Comparing methods with experiment: band gap

NpRh2Sn (Fm-3m): calculated: r²SCAN 0.00 eV | measured: 0 eV (a metal, no gap)
K2Fe4O7 (P-31m): calculated: G0W0 from HSE06 4.07 eV; r2SCAN+U+rVV10 2.32 eV; r2SCAN+U 2.33 eV; GGA-PBE 0.42 eV; r²SCAN 1.29 eV; r2SCAN+rVV10 1.33 eV | measured: 1.44 eV (optical gap, hexagonal, powder, from absorption edge wavelength, diffuse reflectance)
NiO (Fm-3m): calculated: r2SCAN+rVV10 2.36 eV; GW (G0W0 from r2SCAN) 3.66 eV; GGA-PBE 0.94 eV; r²SCAN 2.37 eV; GGA-PBEsol 0.73 eV; DFT-LDA 0.00 eV; PBE0 5.24 eV; HSE 4.54 eV | measured: 3.55 eV (dip-coated, fired at 400 C); 4.0 eV (NaCl type)
Sm2Ti2O5S2 (I4/mmm): calculated: r²SCAN 0.00 eV; r2SCAN+U, with Sm³⁺ and U = 5 eV, on the r2SCAN structure 0.99 eV; GGA-PBEsol 0.00 eV | measured: 2.13 eV; 2.0 eV; 2.1 eV
UPS (P4/nmm): calculated: HSE12s 0.00 eV; DFT-LDA 0.00 eV; HSE 0.00 eV; GGA-PBE 0.00 eV; TM 0.00 eV; AM05+U+SOC 0.00 eV; GGA-PBEsol 0.00 eV; r²SCAN 0.00 eV | measured: 0 eV (a metal, no gap)
Tl4SnSe4 (P21/c): calculated: r2SCAN+rVV10 1.35 eV; HSE 1.65 eV | measured: 1.5 eV
Sr3Rh4Sn13 (Pm-3n): calculated: r²SCAN 0.00 eV | measured: 0 eV (cP40, a metal, no gap)
SiP (Cmc21): calculated: HSE 2.38 eV | measured: 1.71 eV
rock-salt AgBr (Fm-3m): calculated: GGA-PBEsol 0.50 eV; DFT-LDA 0.37 eV; HSE 2.03 eV; GW (G0W0 from LDA) 1.89 eV; mBJ 2.65 eV; GW (G0W0 from PBE) 1.78 eV; r²SCAN 1.25 eV; PBEsol+SOC 0.41 eV | measured: 2.5 eV (powder, UV-vis diffuse reflectance); 2.68 eV; 2.69 eV (4.2 K, optical absorption); 2.7 eV (indirect)
Ti2In5 (P4/mbm): calculated: r²SCAN 0.00 eV; HSE 0.00 eV; r2SCAN+rVV10 0.00 eV; HSEsol 0.00 eV; v2-sregTM 0.00 eV; PBEsol+DMFT 0.00 eV; GGA-PBEsol 0.00 eV; DFT-LDA 0.00 eV | measured: 0 eV (metallic, no gap)
YRu4P12 (Im-3): calculated: vdW-DF3-opt2 0.00 eV; r2SCAN+rVV10 0.00 eV; r²SCAN 0.00 eV; TPSS 0.00 eV; DFT-LDA 0.00 eV; GGA-PBEsol 0.00 eV | measured: 0 eV (filled skutterudite, a metal, no gap)
α-GeSe (Pnma): calculated: GW (G0W0 from HSE06) 1.34 eV; mBJ 1.16 eV; GW (G0W0 from r2SCAN) 1.53 eV; PBE0 2.03 eV; HSE06@PBE 1.15 eV; DFT-LDA 0.56 eV; GGA-PBE 0.63 eV; GW (G0W0 from PBE) 0.93 eV | measured: 1.0 eV (single crystal, optical absorption); 1.08 eV (indirect); 1.2 eV (optical); 1.13 eV (single crystal, room-temperature absorption)
Ca3Rh4Ge13 (Pm-3n): calculated: r²SCAN 0.00 eV | measured: 0 eV (Pr3Rh2Sn13 type, cP40, a metal, no gap)
Ca2BN2Cl (Pnma): calculated: TASK 5.34 eV; HSE 4.56 eV; r²SCAN 3.89 eV; GGA-PBEsol 3.36 eV; optB88-vdW 3.47 eV; DD-RSH-CAM 5.73 eV | measured: 3.99 eV (powder, diffuse reflectance)
CsCuPSe3 (P21/c): calculated: HSE 2.32 eV; r2SCAN+rVV10 1.55 eV | measured: 2.44 eV (powder, 295 K, diffuse reflectance)
NbSn2 (Fddd): calculated: HSE 0.00 eV; DFT-LDA 0.00 eV; GGA-PBE 0.00 eV; MS0 0.00 eV; SOGGA11 0.00 eV; GGA-PBEsol 0.00 eV; r2SCAN+rVV10 0.00 eV; r²SCAN 0.00 eV | measured: 0 eV (a metal, no gap)